Calculated properties

- cubic AsS [Fm-3m]: PBEsol+D3(BJ) calculated electronic band gap 0.0 eV; vs measured: AsS (α-realgar, P21/c): band gap 2.4 eV
- C2H4N2NiS4 [P21/c]: rVV10 atomic volume 15 Å³/atom; vs measured: volume 14.81 Å³/atom (100 K, diffraction)
- orthorhombic ScPdGa [Pnma]: hybrid DFT (HSE06) calculated electronic band gap 0.0 eV
- orthorhombic Cu5Fe [Cmmm]: DFT (r2SCAN) (remark: doubtful: two programs disagree under PBEsol) net magnetic moment μ 0.5 μB per atom
- orthorhombic Sc6CoZn5 [Immm]: PET-OMat-S (machine-learned potential) (remark: without LO-TO splitting) ω_max(Γ) 238 1/cm
- tetragonal Rh2Pt2Ni3Al7 [P4/mmm]: DFT (r2SCAN) calculated electronic band gap 0.0 eV
- orthorhombic Co7Pt [Fmm2]: PET-OMat-S (machine-learned potential) GH 93.15 GPa, Hill Young's modulus EH 235.3 GPa, Voigt-Reuss-Hill Poisson ratio ν_VRH 0.263, longitudinal sound velocity vl (polycrystalline) 5.149 km s⁻¹, transverse wave speed cT in a polycrystalline solid 2.919 km s⁻¹, Debye temperature ΘD from the average sound velocity 427.7 K
- MnAu2Sn [Fm-3m]: optB86b-vdW+SOC mean density of states in a window of roughly ±0.2 eV centred on EF 0.341 states/eV per atom, max. atomic spin moment ms 3.903 μ_B, maximum absolute local orbital moment 0.014 μ_B